Computed values

RbNaPtSe2 (No. 36) / r²SCAN+rVV10 / average volume per atom 26.0 A^3/atom
KOsF6 (No. 148) / r²SCAN+rVV10 / average volume per atom 13.9 A^3/atom; vs experiment: volume = 15.14 Å³/atom (diffraction)
CsBiAlF7 (No. 143) / DFT-r2SCAN / average volume per atom 18.0 A^3/atom
Ta2TcRh (No. 225) / DFT-r2SCAN / average volume per atom 15.9 A^3/atom